LuPt2Al2 (P4/nmm), +1% axial strain in the [110] direction by PBEsol → V/N 18 Å3/atom
U3O8 (Cmmm), starting from the C222 structure by MACE-MPA-0 (machine-learned potential) → V/N 16 Å3/atom [measured: U3O8 (C222): volume = 15.08 Å³/atom (diffraction)]
ordered Sn0.5Si0.375Ge0.125 (P3m1) by GFN1-xTB (tight binding) → V/N 28 Å3/atom
Y4RuNi3 (I4/mmm) by SevenNet-0 (machine-learned potential) → V/N 20 Å3/atom